Simulation summary

LDA (VWN) predicts that Al<sub>4</sub>PtRh<sub>3</sub> (space group Pmmm) has a D(E) averaged from about 0.2 eV below to about 0.2 eV above E<sub>F</sub> of 0.264 states/eV per atom.
SevenNet-l3i5 (machine-learned potential) predicts that FeIr7 (space group Fm-3m) (at 5 GPa) (remark: not the ground state; without LO-TO splitting) has a highest optical phonon frequency at Γ of 194 cm^-1.
In experiments on Cl4NRe (I4) at ambient pressure, a = 8.267, c = 4.051 Å (crystal structure determination). r²SCAN+rVV10 gives Cl<sub>4</sub>NRe (space group I4) (pressure: 2 GPa) a lattice parameter a of 7.910 Å, a length of lattice vector c of 3.956 Å, a calculated density of 4.589 g/cm3, an average nearest-neighbor distance ⟨d<sub>NN</sub>⟩ of 2.079 Å, a min. Re–1NN distance of 1.668 Å and a longest Re–X distance (X = first-shell neighbor) of 1.668 Å.
DFT-PBEsol gives Pb5SSeTe3 (space group R3m) a V/N of 30.7 Å³ per atom.
optB88-vdW gives Ca2La4Pd3Pt3 (space group I4/mmm) (remark: doubtful: it includes the strain energy of another functional's geometry) an E<sub>f</sub> of -1.00 eV per atom.
DFT-r2SCAN predicts that PdPtTi (space group P4/nmm) has a D(E) averaged from about 0.2 eV below to about 0.2 eV above E<sub>F</sub> of 0.548 states/eV per atom.
DFT-r2SCAN gives NaCoF6 (space group R-3) (remark: doubtful: two programs disagree under PBEsol) a calculated density of 3.207 g/cm3, a lattice parameter a of 4.995 Å and a length of lattice vector c of 14.09 Å.
DFT-PBEsol gives half-Heusler RhSbZr (+1.5% isotropic strain within the (110) plane) a V/N of 20.7 Å³ per atom.
HISS predicts that anti-ThCr2Si2-type BiLa<sub>2</sub>O<sub>2</sub> has a theoretical E<sub>gap</sub> of 0.00 eV.
In experiments on unstrained Ag2CdGeS4 (orthorhombic), the band gap is 2.32 eV. AM05 predicts that Ag2CdGeS4 (space group I-4) (lattice parameters set to Ag2ZnGeS4 values) has a theoretical E<sub>gap</sub> of 1.01 eV.
DFT-HSE06 gives CuIr<sub>2</sub>Zn (space group P4mm) a bulk modulus B<sub>0</sub> of 197 GPa.
DFT (LDA) gives FeCd2 (space group Cmcm) (on the lattice of FeZn2) a magnetic moment per atom of 0.66 μ_B/atom.